Calculated properties

* ScGa2AlO6 (R3): GW (G0W0@PBE) computed Eg 5.7 eV
* Ca3H2I4 (I4/mmm), at 3 GPa: DFT (PBEsol) computed Eg 1.8 eV
* NiSi2 (I4/mmm): DFT (PBEsol) computed Eg 0.0 eV
* Co3 Fe1 Ni3 Pt1 (P-4m2): BLYP computed Eg 0.0 eV
* Cd1 In1 Pt1 Zn1 (P4mm): DFT (PBE) computed Eg 0.0 eV
* ordered In0.75Ga0.25As0.5Sb0.5 (R3m): DFT (PBE) computed Eg 0.0 eV
* Al1 Ga6 Sb7 (R3m), uniaxial [0001] strain of +2.4%: vdW-DF-cx computed Eg 0.0 eV
* Mo1 Se1 Te1 (Pm): DFT-LDA computed Eg 0.0 eV
* Ge3Si3N8 (Imm2): HSE06 hybrid DFT computed Eg 3.3 eV
* Ba1 Mg2 P2 (P-3m1), biaxial ε∥ = -1.2%, (10-10) plane: HSE06@PBE computed Eg 1.8 eV
* tin(IV) nitride (I-43d): PBE+D3 computed Eg 0.5 eV; vs experiment: Sn3N4 (Fd-3m): band gap 1.6 eV (powder, soft X-ray absorption and emission spectroscopy)
* ordered CeSn0.5Si0.5O4 (I-4m2), biaxial ε∥ = +1%, (110) plane: PBE0 computed Eg 3.6 eV